Simulation summary

Compound  Symmetry  Theory  Result  experimental value
BaCu3Pd4O12  Im-3  r2SCAN+U  local magnetic moment on Cu 0.63 μ_B; local magnetic moment on Pd 0.07 μ_B; local magnetic moment on O 0.06 μ_B  -
YbV(AsO4)2  C2/m  r2SCAN+U  local magnetic moment on Yb -0.76 μ_B; local magnetic moment on V 1.37 μ_B  -
Ba2Ag3Al  Fmmm  DFT (r2SCAN)  local magnetic moment on Al 0.07 μ_B  -
Fe2CoPd5  Pbam  DFT (r2SCAN)  local magnetic moment on Fe 3.45 μ_B; local magnetic moment on Co 2.13 μ_B  -
NaTl2PuCl6  P21/c  r2SCAN+U  local magnetic moment on Pu 4.71 μ_B  -
MgNiRh4Ga2  P4/mmm  DFT (r2SCAN)  local magnetic moment on Ni 1.16 μ_B; local magnetic moment on Rh 0.34 μ_B  -
YZnAl  C2/m  DFT (r2SCAN)  local magnetic moment on Y 0.11 μ_B  -
Li2MgMn3O8  P4_332  r2SCAN+U  local magnetic moment on Mn 2.63 μ_B  ordered moment = 3 μB (cation-ordered cubic spinel, powder, for Mn, 1.8 K, SQUID magnetisation isotherm up to 7 T)
Fr2FeS2  Ibam  r2SCAN+rVV10  local magnetic moment on Fe 3.33 μ_B; local magnetic moment on S 0.13 μ_B  -
K4InNp3Se8  R-3m  r2SCAN+rVV10  local magnetic moment on In 0.06 μ_B; local magnetic moment on Np 3.73 μ_B  -
Ti6FeTe2  P-62m  DFT (r2SCAN)  local magnetic moment on Fe 1.65 μ_B  -
Ti4NbMn5  P4/mmm  DFT (r2SCAN)  local magnetic moment on Nb -0.23 μ_B  -
Ba8Ag2Ge  Cm  DFT (r2SCAN)  local magnetic moment on Ge 0.03 μ_B  -
Ba8In2Si  C2/m  DFT (r2SCAN)  local magnetic moment on In -0.07 μ_B; local magnetic moment on Si -0.10 μ_B  -
CrRh3Pt12  P4/mmm  DFT (r2SCAN)  local magnetic moment on Cr -3.13 μ_B  -
TiMoFe4  F-43m  DFT (r2SCAN)  local magnetic moment on Ti -0.42 μ_B; local magnetic moment on Mo 0.25 μ_B; local magnetic moment on Fe 2.55 μ_B  -